Computed values

We ran DFT (r2SCAN) on orthorhombic Zn3SeS2 (Imm2) and found that its compression modulus is 74 GPa. When the (001) surface of monoclinic Nd2Sc13Hf15N30 (neodymium scandium hafnium nitride) (C2/m) is calculated with DFT (r2SCAN), the surface energy per unit area is 2.62 J/m^2. We ran DFT (r2SCAN) on orthorhombic intermetallic Pt3In2 (Pnma) and found that its compression modulus is 162 GPa. When monoclinic CdCaTeO5 (C2) is calculated with DFT (r2SCAN), the atomic volume is 13.0 Å³ per atom. We ran r²SCAN+rVV10 on hexagonal Ti16N17 (titanium nitride) (P-6m2) and found that its modulus of elasticity in shear is 197 GPa and its E-modulus is 483 GPa. Measurements on NbSe2 (P-6m2) find a volume of 21.56 Å³/atom (diffraction). We ran rev-vdW-DF2 on 1T-NbSe2 (P-3m1) and found that its atomic volume is 21.6 Å³ per atom. When orthorhombic SrAl2Te4 (strontium aluminum telluride) (Fddd) is calculated with r²SCAN+rVV10, the calculated band gap is 2.08 eV. We ran r²SCAN+rVV10 on a neutral V_Se center in tetragonal Sr2BaGe4Se (I4/mcm) (Se-rich conditions) and found that its ΔE_f is 4.56 eV.